DFT results

Q: What does revTPSS give for orthorhombic TiNbAl4 (Amm2)?
A: The density of states within about 0.2 eV of the Fermi level is 0.412 states/eV per atom.

In the lab, FeNi (alloy, Fm-3m) at ambient pressure shows an ordered moment of 2.6 μB (for Fe, neutron diffuse scattering).
Task: estimate the WC result for L10 FeNi (P4/mmm) (at 1.5 GPa).
Answer: density of states within about 0.2 eV of the Fermi level 0.624 states/eV per atom, mean Fermi velocity 4.646 10⁵ m/s, spin polarisation near the Fermi level -47.94 % and largest spin moment on one atom 2.679 μB

Q: What does PBE give for orthorhombic GeHfCSn (Pmm2)?
A: The density of states within about 0.2 eV of the Fermi level is 0.524 states/eV per atom and the mean Fermi velocity is 4.185 10⁵ m/s.

Q: What does LDA give for a freestanding sheet of NbSSe?
A: The density of states within about 0.2 eV of the Fermi level is 0.886 states/eV per atom.

Task: estimate the PBE result for monoclinic sulfur (C2/m) (remark: doubtful).
Answer: density of states within about 0.2 eV of the Fermi level 0.392 states/eV per atom and mean Fermi velocity 4.582 10⁵ m/s

Q: What does PBEsol give for Zr2V3W4Mo (Cmm2) (+3% uniaxial strain along [010])?
A: The density of states within about 0.2 eV of the Fermi level is 0.920 states/eV per atom, the energy relative to the unstrained cell is 9.143 meV/atom and the uniaxial stress, positive in tension is 6.500 GPa.

Task: estimate the PBEsol result for HfWN2 (P-3m1).
Answer: density of states within about 0.2 eV of the Fermi level 0.227 states/eV per atom

Task: estimate the PBEsol result for trigonal praseodymium(III) oxide (P-3m1).
Answer: density of states within about 0.2 eV of the Fermi level 2.182 states/eV per atom, spin polarisation near the Fermi level 100 % and largest spin moment on one atom 1.857 μB

Task: estimate the TPSS result for orthorhombic TaMoRuCo (Pmmm).
Answer: density of states within about 0.2 eV of the Fermi level 1.009 states/eV per atom and mean Fermi velocity 4.581 10⁵ m/s

Task: estimate the r²SCAN result for HfZr (P-6m2).
Answer: density of states within about 0.2 eV of the Fermi level 0.764 states/eV per atom and mean Fermi velocity 3.881 10⁵ m/s

Task: estimate the r²SCAN result for monoclinic MnFe2CoB2 (Cm).
Answer: density of states within about 0.2 eV of the Fermi level 0.510 states/eV per atom, spin polarisation near the Fermi level -52.09 % and largest spin moment on one atom 2.816 μB

Q: What does rSCAN give for tetragonal Li3Al (I4/mmm)?
A: The density of states within about 0.2 eV of the Fermi level is 0.359 states/eV per atom and the mean Fermi velocity is 7.388 10⁵ m/s.

Task: estimate the PBE+D3(BJ) result for hexagonal WPI (P-6m2).
Answer: density of states within about 0.2 eV of the Fermi level 0.544 states/eV per atom

Task: estimate the PBEsol result for Hf3Ru3As2P (P-6) (-3% biaxial strain in the (11-20) plane).
Answer: density of states within about 0.2 eV of the Fermi level 0.568 states/eV per atom and mean in-plane stress, positive in tension -12.13 GPa

Task: estimate the PBE result for orthorhombic TiNbSi4 (Amm2).
Answer: density of states within about 0.2 eV of the Fermi level 0.428 states/eV per atom

Q: What does LDA give for cubic TiNbCo4 (F-43m) (biaxial ε_∥ = +2.4%, (111) plane)?
A: The density of states within about 0.2 eV of the Fermi level is 1.612 states/eV per atom and the largest spin moment on one atom is 0.001 μB.

Task: estimate the GFN1-xTB (tight binding) result for monoclinic GeSi6C (Pm) (+2.4% strain applied along the [010] axis).
Answer: density of states within about 0.2 eV of the Fermi level 0.043 states/eV per atom, energy relative to the unstrained cell 4.021 meV/atom and uniaxial stress, positive in tension 2.946 GPa

Task: estimate the vdW-DF-cx result for SbVAs2F2 (P-6m2) (-3% biaxial strain in the (0001) plane).
Answer: density of states within about 0.2 eV of the Fermi level 0.369 states/eV per atom

Experimentally, Ni (fcc, Fm-3m) has an ordered moment of 0.6 μB (for Ni, 0 K, neutron diffraction).
Q: What does r2SCAN+rVV10 give for Ni (I4/mmm)?
A: The density of states within about 0.2 eV of the Fermi level is 1.043 states/eV per atom, the mean Fermi velocity is 4.143 10⁵ m/s, the spin polarisation near the Fermi level is -72.33 % and the largest spin moment on one atom is 0.689 μB.

Q: What does PBEsol give for rhombohedral AuInO2 (R-3m)?
A: The density of states within about 0.2 eV of the Fermi level is 0.174 states/eV per atom and the mean Fermi velocity is 1.917 10⁵ m/s.

Q: What does TPSS give for hexagonal BaY2Zr (P-6m2)?
A: The density of states within about 0.2 eV of the Fermi level is 1.305 states/eV per atom.

Task: estimate the PBEsol result for tetragonal PtNi4Ti5 (P4/mmm) (at the lattice parameters of PtNi4Al5).
Answer: density of states within about 0.2 eV of the Fermi level 1.257 states/eV per atom

Task: estimate the PBE result for tetragonal ordered Si1.5Sn0.5C (I-4m2).
Answer: density of states within about 0.2 eV of the Fermi level 0.261 states/eV per atom

Task: estimate the PBE result for orthorhombic TaMoIrCo5 (Amm2) ((001) biaxial strain, ε_∥ = +3%, ε_⊥ = 0).
Answer: density of states within about 0.2 eV of the Fermi level 0.811 states/eV per atom, spin polarisation near the Fermi level -8.93 %, largest spin moment on one atom 0.878 μB, energy relative to the unstrained cell 37.30 meV/atom and mean in-plane stress, positive in tension 15.27 GPa

Task: estimate the rev-vdW-DF2 result for orthorhombic GeSiCSn (Pmm2) (16 GPa).
Answer: density of states within about 0.2 eV of the Fermi level 0.226 states/eV per atom and mean Fermi velocity 9.293 10⁵ m/s

Task: estimate the r²SCAN result for LaAl4 (I4/mmm).
Answer: density of states within about 0.2 eV of the Fermi level 0.483 states/eV per atom

Q: What does PBE give for SiGe2 (Pnnm)?
A: The density of states within about 0.2 eV of the Fermi level is 0.338 states/eV per atom.

Q: What does PBE+SOC give for rhombohedral Hf4C3N (R-3m)?
A: The density of states within about 0.2 eV of the Fermi level is 0.150 states/eV per atom.

Task: estimate the PBE result for monoclinic RuRhCo2 (Cm).
Answer: density of states within about 0.2 eV of the Fermi level 1.300 states/eV per atom, mean Fermi velocity 2.717 10⁵ m/s, spin polarisation near the Fermi level -0.13 % and largest spin moment on one atom 1.434 μB

Q: What does PBE give for BiSbO2Te2 (Cmmm) (at 1.5 GPa)?
A: The density of states within about 0.2 eV of the Fermi level is 0.351 states/eV per atom.

Q: What does PBEsol give for tetragonal Ag2PdPbO4 (I-4m2) (4.5 GPa)?
A: The density of states within about 0.2 eV of the Fermi level is 0.426 states/eV per atom.

Q: What does PBE give for tetragonal BaMnAu2 (P4/mmm) (biaxial ε_∥ = -0.5%, (110) plane)?
A: The density of states within about 0.2 eV of the Fermi level is 0.642 states/eV per atom, the mean Fermi velocity is 5.003 10⁵ m/s, the spin polarisation near the Fermi level is -43.06 % and the largest spin moment on one atom is 4.187 μB.